Computed values

At the rigid-ion Morse (force field) level, CoTiO3 in R-3 shows a volume of 10.6 Å³/atom. When it is measured, the volume is 10.27 Å³/atom (diffraction).
At the DFT (PBEsol) level, a (100)-oriented surface of Ge1 O4 V1 in No. 65 (film 12.7 angstroms in thickness) shows a surface energy of 0.79 J/m2.
According to LAK, a neutral Ge vacancy in TiGeO4 in P-421m (24-atom cell, from the pure elements) (remark: doubtful: it includes the strain energy of another functional's geometry) has a formation energy of 11.36 eV.
According to B3LYP, Sr incorporated on the K sublattice (SrK) in Cl2 K1 Rb1 in No. 123 (substituted fraction x = 1/8) has a calculated widest gap near the Fermi level of 5.968 eV, a calculated gap between filled and empty levels of 0.000 eV, a net spin moment of the cell of 1 μB and a largest spin moment on one atom of 0.014 μB.